Within DFT (r2SCAN), Ba4SrMn5O15 (space group P4/mmm) is found to have a net magnetic moment μ of 0.69 μ_B/atom.
AuCuSnBi intermetallic (space group Pmm2) was studied in DFT-PBE, where its D(E) averaged from about 0.2 eV below to about 0.2 eV above E_F equals 0.412 states/eV per atom.
In2NP (space group R3m) was studied in DFT-PBE, where its volume per atom equals 21.0 Å3/atom.
wurtzite CSn (+1.5% biaxial (0001) strain at constant perpendicular cell length) was studied in DFT-PBEsol, where its directional harmonic mean hole mass ⟨1/m_h*⟩⁻¹ equals 0.198 m₀, its ΔE vs. the undeformed cell equals 7.556 meV atom⁻¹ and its average of the two in-plane principal stresses (tension taken as positive) equals 4.872 GPa.
Experiment gives Rb (Im-3m) a volume of 88.70 Å³/atom (90 K, diffraction). Within PET-OMAD-S (machine-learned potential), bcc Rb is found to have a volume per atom of 84.5 Å3/atom.
Mo3RuCN3 (space group P3m1) was studied in r²SCAN+rVV10, where its D(E) averaged from about 0.2 eV below to about 0.2 eV above E_F equals 0.617 states/eV per atom.
As measured, unstrained Fe0.5Ni0.5 (alloy, Fm-3m) has an ordered moment of 2.6 μB (for Fe, neutron diffraction and magnetometry). Within DFT (r2SCAN), L10 NiFe (space group P4/mmm) (-4.5% biaxial strain in the (001) plane, other dimensions held) is found to have a D(E) averaged from about 0.2 eV below to about 0.2 eV above E_F of 0.490 states/eV per atom, a mean Fermi velocity ⟨v_F⟩ of 5.844 10⁵ m/s, a degree of spin polarisation around E_F of -47.98 %, a highest spin moment of any atom of 2.755 μ_B, a ΔE vs. the undeformed cell of 71.91 meV atom⁻¹ and an average of the two in-plane principal stresses (tension taken as positive) of -25.46 GPa.
SbSI (space group Pnma) (+1.5% shear strain between [010] and [100]) was studied in DFT (LDA) (remark: doubtful: differences from other cells or methods may come from unequal k-meshes, smearings or other settings), where its m_e* equals 0.29 m₀.
O8SiZr3 (space group Pmmm) was studied in DFT (r2SCAN), where its ρ equals 5.795 g cm⁻³, its mean nearest-neighbour (NN) spacing equals 2.050 Å, its lattice parameter a equals 3.642 Å, its b equals 4.970 Å, its lattice parameter c equals 6.805 Å and its mean distance between the silicon site and the 8 closest atoms equals 2.037 Å.
NbWGeSi3 (space group Amm2) was studied in PET-OMAD-S (machine-learned potential), where its frequency of the lowest Γ-point optical mode (negative values denote imaginary frequencies) equals 154.3 cm-1.
AlB5N6 (space group Cm) (-3.6% isotropic strain within the (100) plane) was studied in PET-MAD-S 1.6 (machine-learned potential), where its volume per atom equals 6.2 Å3/atom.
Within r²SCANh, GeZrO4 (space group Pc) is found to have a calculated bandgap energy of 5.12 eV.
Tl (space group Fm-3m) (+4.5% shear strain between [001] and [110]) was studied in rSCAN, where its D(E) averaged from about 0.2 eV below to about 0.2 eV above E_F equals 0.512 states/eV per atom and its mean Fermi velocity ⟨v_F⟩ equals 12.07 10⁵ m/s.
ordered Mg0.25Zn0.75O (space group P3m1) (-1% isotropic strain within the (0001) plane) was studied in DFT-PBEsol, where its ΔE vs. the undeformed cell equals 1.837 meV atom⁻¹ and its average of the two in-plane principal stresses (tension taken as positive) equals -2.056 GPa.
Measurements on unstrained Ca3NSb (Pm-3m) find a volume of 22.87 Å³/atom (diffraction). cubic antiperovskite Ca3NSb (uniaxial strain ∥ [110]: -1%) was studied in PW91, where its volume per atom equals 22.8 Å3/atom.
Within MACE-MPA-0 (machine-learned potential), zinc blende CdTe (space group F-43m) (+1.6% strain along the [001] axis, no transverse cell relaxation) is found to have a ΔE vs. the undeformed cell of 1.229 meV atom⁻¹ and an axial stress under uniaxial loading (tensile positive) of 0.673 GPa.
CGe (space group P63/mmc) (NiAs-type input structure) was studied in DFT (LDA), where its D(E) averaged from about 0.2 eV below to about 0.2 eV above E_F equals 0.259 states/eV per atom and its mean Fermi velocity ⟨v_F⟩ equals 6.680 10⁵ m/s.
Within DFT-PBEsol, ScCu2AlO4 (space group C2/m) is found to have a calculated bandgap energy of 2.01 eV.
Within SCAN, Sb2GaP3 (space group P3m1) (on the lattice of In2GaP3) is found to have a D(E) averaged from about 0.2 eV below to about 0.2 eV above E_F of 0.472 states/eV per atom.
willemite-II Si3N4 (space group I-43d) (+2.4% biaxial strain in the (111) plane, other dimensions held) was studied in GFN1-xTB (tight binding), where its ΔE vs. the undeformed cell equals 18.51 meV atom⁻¹ and its average of the two in-plane principal stresses (tension taken as positive) equals 11.27 GPa.
Within DFT-PBEsol, the potassium indium hafnium oxide KInHf2O6 (space group P4/mmm) (remark: without LO-TO splitting) is found to have a highest phonon wavenumber at q = 0 (without LO–TO splitting) of 859 cm-1.
Within DFT-PBE, a sheet of InGaS2 (on the lattice of InGaSe2) (remark: doubtful) is found to have a directional harmonic mean hole mass ⟨1/m_h*⟩⁻¹ of 2.312 m₀.
Within DFT (LDA), Al2As2GaP (space group Imm2) is found to have a directional harmonic mean hole mass ⟨1/m_h*⟩⁻¹ of 0.227 m₀.
NbRuCuAl (space group Pmmm) was studied in MACE-MPA-0 (machine-learned potential) (remark: doubtful: it relaxed to a cell whose proportions differ from the given one's by over 8%), where its formation energy per atom equals -0.24 eV/atom.
C3Ge3Si5Zr (space group P3m1) was studied in DFT (LDA) (remark: doubtful: it includes the strain energy of another functional's geometry), where its formation energy per atom equals 0.26 eV/atom.
Within DFT-PBEsol, ordered Sc0.6In0.4N (space group I4/mmm) (+2% isotropic strain within the (001) plane) is found to have a ΔE vs. the undeformed cell of 9.851 meV atom⁻¹ and an average of the two in-plane principal stresses (tension taken as positive) of 6.556 GPa.
TbAl4 intermetallic (space group Imma) (-3% isotropic strain within the (001) plane) was studied in DFT-PBEsol, where its distance from Al to its farthest first-shell neighbor equals 3.138 Å and its strain perpendicular to the (001) plane equals 1.769 %.
WSSe (space group P3m1) was studied in SevenNet-l3i5+D3(BJ) (machine-learned potential), where its volume per atom equals 18.6 Å3/atom.
In experiments on HfPtSi (Pnma) at ambient pressure, the volume is 15.91 Å³/atom (diffraction). HfPtSi (space group F-43m) (at 16 GPa) was studied in SevenNet-0 (machine-learned potential), where its volume per atom equals 17.4 Å3/atom.
Within LAK, Pd8In3Bi intermetallic (space group P-6m2) is found to have a D(E) averaged from about 0.4 eV below to about 0.4 eV above E_F of 0.448 states/eV per atom.
the chromium molybdenum oxide CrMoO6 (space group P4/mmm) (pressure: 5 GPa) was studied in DFT-PBE, where its net magnetic moment μ equals 0.04 μ_B/atom.
As measured, unstrained Si (Fd-3m) has a volume of 20.02 Å³/atom (298 K, diffraction). Within DFT-PBE, 4H-Si (space group P63/mmc) (+2% isotropic strain within the (11-20) plane) is found to have a volume per atom of 21.1 Å3/atom.